First-principles data

formula, space group, functional, remark, result, observed
CuNdSi, P-6m2, r²SCAN, 4f moments left out, highest magnetic moment on any atom 0.08 Bohr magnetons; net magnetization 0.05 T; abs(P(EF)) 38 %, -
VOF₂, Cc, HSE, -, calculated band gap Eg 3.86 eV, -
ScPt₂KTe₆, P-31m, r²SCAN+rVV10, -, mean atomic volume 33.4 Å^3/atom, -
ThKI₄, C2/c, r²SCAN+rVV10, -, mean atomic volume 39.8 Å^3/atom, -
ScTa4WPt2, P-4m2, GGA-PBE, -, calculated density 16.05 g/cm^3; energy relative to competing phases 165 meV/atom; cohesive energy (E_coh) 7.38 eV atom⁻¹; density of states at the Fermi energy 0.54 per eV per atom, -
BiOF, Ccc2, HSE, -, net spin moment 0.00 μB/atom, -
Al₃Pd₂U, P6/mmm, r²SCAN, -, calculated density 8.31 g/cm^3; cohesive energy (E_coh) 4.79 eV atom⁻¹; density of states at the Fermi energy 0.43 per eV per atom, -
Sn₂Co₆Mn₃As, Cmcm, r²SCAN, -, mean atomic volume 12.9 Å^3/atom, -
Sn₂TlNa, P4/mmm, r²SCAN, -, net spin moment 0.00 μB/atom, -
NiAsP, P2₁, r²SCAN, -, mean atomic volume 14.7 Å^3/atom, -
KCr2O4, Pmmn, r²SCAN+rVV10, -, calculated density 3.77 g/cm^3; energy relative to competing phases 41 meV/atom; cohesive energy (E_coh) 5.13 eV atom⁻¹; density of states at the Fermi energy 0.55 per eV per atom, -
ZnKSb, P6₃/mmc, HSE, -, calculated band gap Eg 1.33 eV, -
Al₃Mn₂Th, P6/mmm, r²SCAN, -, calculated density 6.45 g/cm^3; cohesive energy (E_coh) 4.27 eV atom⁻¹; density of states at the Fermi energy 0.503 per eV per atom, -
MnF₂, Pnma, r²SCAN+U, -, formation energy -2.94 eV atom⁻¹, "MnF2 (P42/mnm): formation enthalpy = -190 kcal/mol, or -2.75 eV/atom (298 K)"
AgAl3S5, P1, DD-r²SCANH with spin-orbit coupling, -, calculated band gap Eg 4.49 eV, -
PdCs₂I₂Cl₂, Cmce, r²SCAN+rVV10, -, calculated density 4.47 g/cm^3; cohesive energy (E_coh) 3.09 eV atom⁻¹, -
Rh₆BaP₄, I4/mmm, r²SCAN, -, mean atomic volume 16.5 Å^3/atom, -
InScCs₂F₆, Fm-3m, r²SCAN, -, calculated density 4.43 g/cm^3; energy relative to competing phases 49 meV/atom; cohesive energy (E_coh) 4.60 eV atom⁻¹, -
LaSbOSe2, Pmn21, GW (G0W0 from r²SCAN), -, calculated band gap Eg 0.46 eV, "LaSbOSe2 (P4/nmm): band gap = 1.0 eV (powder, diffuse reflectance)"
CuScSnSe3, Ama2, r²SCAN, -, calculated density 5.68 g/cm^3; energy relative to competing phases 37 meV/atom; cohesive energy (E_coh) 4.11 eV atom⁻¹, -
Ti3Ni8In5, Pm-3m, r²SCAN, -, shear modulus 56.4 GPa; elastic modulus 151 GPa, -
ordered LiTa₀.₅Nb₀.₅O₂, I-4m2, r²SCAN, -, formation energy -2.33 eV atom⁻¹, -
Ga₂K₂GeAs₄, Ibam, r²SCAN, -, calculated density 4.06 g/cm^3; energy relative to competing phases 32 meV/atom; cohesive energy (E_coh) 2.99 eV atom⁻¹, -
V3AsCl3, R-3m, r²SCAN, -, formation energy -1.05 eV atom⁻¹, -